Q: What does DFT (r2SCAN) give for Ti19N20 (Cmmm)?
A: The total magnetic moment per atom is 0.0 μB/atom.

Task: estimate the r2SCAN+rVV10 result for CaMgSn2S4 (R-3m).
Answer: density 3.97 g/cm³ and cohesion energy 4.10 eV per atom

Task: estimate the DFT (r2SCAN) result for the (0001) surface of ScWCN (P63mc).
Answer: surface energy per unit area 3.1 J/m²

Task: estimate the DFT (r2SCAN) result for the (110) surface of Mg17Cd12 (I-43m).
Answer: surface energy per unit area 0.6 J/m²

Q: What does r2SCAN+U give for CsLiNi12Sb2O18 (P-1)?
A: The density is 5.79 g/cm³ and the signed distance to the hull of all other phases (positive above) is 29 meV per atom.

Q: What does DFT (r2SCAN) give for ZrNi4Si2(111) surface (P4_2/mnm) (spin-restricted)?
A: The surface energy per unit area is 2.4 J/m².

Task: estimate the PBEsol against the same mixture relaxed again result for Ca2HfO4 (Pmc2_1) (compare: mixture).
Answer: energy above the competing phase assemblage at the GGA-PBEsol level 48 meV per atom

Task: estimate the DFT-PBEsol result for ScHf6TaGe16 (C2).
Answer: total magnetic moment per atom 0.0 μB/atom

Q: What does hybrid DFT (HSE06) give for ilmenite AgBiO3?
A: The average volume per atom is 15 Å³/atom.
Experimentally, it has a volume of 14.81 Å³/atom (diffraction).

Task: estimate the DFT (r2SCAN) result for MnRuAl2 (Fm-3m).
Answer: average volume per atom 14 Å³/atom

Q: What does r2SCAN+rVV10 give for BeGaAsTe (Pmn21)?
A: The formation enthalpy is -0.4 eV per atom.

Q: What does hybrid DFT (HSE06) give for Li3Sb(OH)6Cl2 (P6_3mc)?
A: The calculated smallest direct band-gap energy Eg,dir is 4.86 eV.

Task: estimate the DFT (r2SCAN) result for HfTi2Au6 (Immm).
Answer: bulk modulus B 163 GPa

Q: What does RPBE give for LiNi2Sn2 (P-3m1)?
A: The E_ads(H) from RPBE is -0.11 eV, the OH adsorption energy (RPBE) is -0.30 eV and the E_ads(H) − E_ads(OH) (RPBE) is 0.19 eV.

Task: estimate the hybrid DFT (HSE06) result for PtTiS4 (P4122).
Answer: calculated energy band gap 1.4 eV

Q: What does DFT (r2SCAN) give for Ti9Be4C9 (R-3m)?
A: The bulk modulus B is 239 GPa.